DFT results

formula & space group & system & functional & remark & result & expt. \\
\hline
Mg2LaAs2 & P-3m1 & (11-20) surface, 10.9 Å film & LDA & - & DOS near E$_{F}$ (about ±0.2 eV) 0.448 states/eV per atom & - \\
ZnCuBa$_{2}$O$_{4}$ & No. 123 & V$_{O}^{×}$ (5-fold site), 32-atom host supercell & r2SCAN+D3(BJ) & - & DOS near E$_{F}$ (about ±0.4 eV) 0.100 states/eV per atom & - \\
Ni$_{2}$HfAs$_{2}$ & No. 164 & (11$\bar{2}$0)-oriented surface, thickness t = 5.9 Å & HSE06 & - & DOS near E$_{F}$ (about ±0.2 eV) 0.304 states/eV per atom & - \\
IrW$_{3}$Ta$_{4}$ & No. 47 & - & r²SCAN & - & DOS near E$_{F}$ (about ±0.4 eV) 0.490 states/eV per atom & - \\
Sc$_{3}$YSb$_{3}$Te & No. 38 & - & PET-OMat-S (machine-learned potential) & - & ΔE$_{f}$ -1.05 eV/atom & - \\
Sn$_{3}$Pt$_{2}$ & No. 167 & - & SG4 & - & calculated band gap 0.00 eV & - \\
Zr2InC & R-3m & neutral B interstitial, 52-atom cell, from the pure elements & PBEsol & - & ΔE$_{f}$ 1.16 eV & - \\
Si$_{7}$C$_{5}$Ge$_{2}$ & No. 44 & V$_{Si}^{×}$ (site 3 of 4), 28-atom supercell, referenced to the pure elements & r2SCAN+SOC & doubtful: it includes the strain energy of another functional's geometry & ΔE$_{f}$ 0.80 eV & - \\
CuIr$_{4}$Y$_{2}$P$_{3}$ & No. 115 & V$_{Cu}^{×}$, 40-atom supercell, referenced to the pure elements & r²SCAN & - & ΔE$_{f}$ -0.47 eV & - \\
Ti$_{4}$Zr$_{3}$HfAs$_{4}$ & No. 38 & - & PBEsol & - & K$_{0}$ 150 GPa & - \\
ordered Hg$_{0.5}$Zn$_{0.5}$S & No. 6 & S$_{i}^{×}$, 24-atom host supercell & PBEsol & - & calculated max. energy gap near E$_{F}$ 0.448 eV; calculated energy gap between occupied and unoccupied states 0.448 eV & - \\
ordered MoSe$_{1.5}$Te$_{0.5}$ & No. 160 & - & M06-2X & - & calculated max. energy gap near E$_{F}$ 3.153 eV; calculated energy gap between occupied and unoccupied states 3.153 eV & MoSe1.5Te0.5 (alloy, P63/mmc): optical gap = 1.42 eV (1 layer, photoluminescence peak) \\